[LDA] monoclinic Cl2H3Rb5 [C2/m, no. 12], neutral H vacancy (6-fold site), calculated in a cell of 30 atoms: net spin magnetisation per cell = 1 μ_B, maximum local spin moment = 0.195 μ_B
[HISS] orthorhombic In5La3 [Cmcm, no. 63]: K_0 = 56 GPa
[GGA-PBEsol] Cu3N [Pm-3m], Ga substituting for Cu, 1 in 24: substitution energy = 0.12 eV
[LDA] tetragonal AgBO2 (silver metaborate) [I-42d, no. 122], (110) surface plane, 4.9 Å thick layer: computed minimum direct band gap = 1.525 eV
[r²SCAN] Mn2TiSe4 [Cm], (010) surface, 3.5 Å film: maximum local spin moment = 4.479 μ_B
[AM05] monoclinic P2S6SbTl [P2_1, no. 4], substitutional Cd impurity at the Tl site, on 1 of 4 sublattice sites (remark: doubtful: it includes the strain energy of another functional's geometry): substitution energy = 1.34 eV
[vdW-DF3-opt2] rhombohedral PtSe6Sn2 [R-3, no. 148], freestanding sheet, N = 2 layers: cleavage energy = 0.32 J m⁻²
[r2SCAN+SOC] tetragonal Al2GaInSb4 [P-42m, no. 111], neutral Sb self-interstitial, relative to the pure elements, supercell of 32 atoms (remark: doubtful: it includes the strain energy of another functional's geometry): formation energy E_f = 0.92 eV
[PET-MAD-S 1.6 (machine-learned potential)] cubic ordered W0.375Mo0.625 [Im-3m, no. 229], neutral Mo vacancy (next to 8 Mo), supercell size: 32 atoms, chemical potential limit: W-rich: formation energy E_f = 2.62 eV
[GGA-PBEsol] CaYPd6 [P-6m2], neutral Ca interstitial, 24-atom cell: electronic density of states near the Fermi level (within about 0.4 eV) = 0.424 states/eV per atom
[GGA-PBEsol] trigonal Bi4Pt3Te2 [P31m, no. 157], (10-10) surface plane, 18.3 Å thick layer: surface formation energy = 0.76 J m⁻²
[HSE] hexagonal Al5Ga [P-6m2, no. 187], (11-20) surface plane, 4.3 Å thick layer (remark: doubtful): work function = 4.24 eV
[GGA-PBEsol] tetragonal NiPPd [P4/nmm, no. 129], (100) surface plane, 10.7 Å thick layer: electronic density of states near the Fermi level (within about 0.2 eV) = 0.436 states/eV per atom
[r2SCAN+D3(BJ)] M-type lutetium orthotantalate, substitutional Te impurity at the Lu site, on 1 of 4 sublattice sites: substitution energy = 10.60 eV
[HSE] tetragonal AlHfIr2Sr [I-4m2, no. 119] (remark: doubtful: it includes the strain energy of another functional's geometry): ΔE_f = -0.78 eV/atom
[HSE] orthorhombic TeO2 (tellurium(IV) oxide) [P2_12_12_1, no. 19], substitutional Si impurity at the Te site, on 1 of 8 sublattice sites: computed widest DOS gap near the Fermi level E_F = 4.217 eV, computed energy separation between the highest filled and lowest empty states = 4.217 eV [measured: TeO2 (P41212): optical gap = 3.69 eV (from a Tauc plot for an indirect gap, at room temperature, by diffuse reflectance, on a powder)]